Computed values

Hf2Pd (I4/mmm, tetragonal)
functional: PET-OMat-S (machine-learned potential)
shear modulus (Hill average): 43.16 GPa
Young's modulus (Hill average): 116.6 GPa
elastic constant C11: 192.6 GPa
elastic constant C12: 86.69 GPa
elastic constant C13: 117.8 GPa
elastic constant C33: 146.2 GPa

AuSbS2 (C2/c), on the lattice of AgSbS2
functional: r2SCAN
hole mass (harmonic mean over directions): 0.451 m_e

AgBP2S6, sheet, -0.75% biaxial strain in its plane
functional: MACE-MPA-0 (machine-learned potential)
remark: without LO-TO splitting
highest zone-center phonon frequency: 632 cm⁻¹

CoSi (Fm-3m)
functional: LDA
volume: 12.0 Å³ per atom

ordered In0.2Ga0.8As (R3m, rhombohedral), at 8 GPa
functional: PBEsol
mean electron effective mass: 0.05 electron masses

cobalt metal (Im-3m, cubic)
functional: PBEsol
density of states within about 0.2 eV of the Fermi level: 1.490 states/eV per atom
mean Fermi velocity: 3.201 10⁵ m/s
spin polarisation near the Fermi level: -80.16 %
largest spin moment on one atom: 1.783 μB
measured: Co (Im-3m): ordered moment 1.7 μB (film, for Co)

A15 Nb3Pt (Pm-3n)
functional: PBEsol
density of states within about 0.2 eV of the Fermi level: 1.215 states/eV per atom

diiron carbide (Pnnm, orthorhombic), AFM stacking of FM (001) layers
functional: PBEsol
net magnetic moment: 0.00 μB per atom
measured: Fe2C (ε): saturation moment per atom 1.15 μB

ordered Ge0.5Si0.5O2 (C2221, orthorhombic), sheared by +2.4% between the [010] and [100] axes
functional: PET-OMAD-S (machine-learned potential)
energy relative to the unstrained cell: 0.616 meV/atom
shear stress: 0.573 GPa

rock-salt cadmium monoxide
functional: optB88-vdW
bulk modulus: 136 GPa
measured: bulk modulus 147 GPa (powder, high-pressure X-ray diffraction)

LaYGeI2, sheet, -1.5% biaxial strain in its plane
functional: PBE
theoretical smallest direct gap: 0.408 eV

corundum-type indium sesquioxide (R-3c, rhombohedral), ε_biax = -2.4% in the (0001) plane
functional: PBEsol
lattice constant a: 5.386 Å
lattice constant c: 14.94 Å
density: 7.369 g/cm³
mean distance to the nearest neighbour: 2.112 Å
shortest distance from O to its first shell of neighbours: 2.112 Å
longest distance from O to its first shell of neighbours: 2.242 Å
measured: unstrained In2O3 (corundum type, R-3c): a = 5.49, c = 14.52 Å; unstrained In2O3 (rhombohedral, R-3c): density 7.31 g/cm³ (calculated from the unit cell)

niobium oxide tribromide (C2/m, monoclinic), in the unit cell of PaOBr3
functional: HSE06
theoretical band gap: 2.49 eV

ordered Sn0.5Ge0.5O2 (Cmmm, orthorhombic), +3% [001] uniaxial strain, lateral dimensions fixed
functional: PET-MAD-S 1.6 (machine-learned potential)
lowest optical phonon at the zone centre (negative if imaginary): 155.4 cm⁻¹

HfGeO4 (Cmmm), +3% biaxial strain in the (001) plane, other dimensions held
functional: LDA
energy relative to the unstrained cell: 28.17 meV/atom
mean in-plane stress, positive in tension: 13.41 GPa

ScZnInO4 (R3m, rhombohedral), ε_biax = +1% in the (0001) plane
functional: PBE
theoretical band gap: 1.89 eV

Cu2ZnSnS4 (P4mm)
functional: rev-vdW-DF2
formation energy: -0.20 eV per atom
measured: Cu2ZnSnS4 (I-4): formation enthalpy -467.6 kJ/mol, or -0.6058 eV/atom

Ta2V2CN3 (P3m1, trigonal), in the unit cell of Ta2Nb2CN3
functional: SCAN
theoretical band gap: 0.00 eV

InGaAsBi (R3m)
functional: LDA
formation energy: -0.09 eV per atom

InF3 (P321)
functional: PET-MAD-S 1.6 (machine-learned potential)
energy relative to the R-3c structure: 26.75 meV/atom

zinc-blende carborundum, ε_biax = +1.5% in the (001) plane
functional: EDIP (force field)
lowest optical phonon at the zone centre (negative if imaginary): 1072 cm⁻¹

Cd4Be3SeTe6 (R3m, rhombohedral)
functional: PET-MAD-S 1.6 (machine-learned potential)
volume: 28.7 Å³ per atom

MoSi2C3 (P3m1, trigonal)
functional: PBEsol
formation energy: 0.04 eV per atom

VTi3Si2Ge2 (Pm, monoclinic), ε_biax = +2.4% in the (010) plane
functional: r2SCAN
density of states within about 0.2 eV of the Fermi level: 0.510 states/eV per atom
energy relative to the unstrained cell: 12.72 meV/atom
mean in-plane stress, positive in tension: 5.626 GPa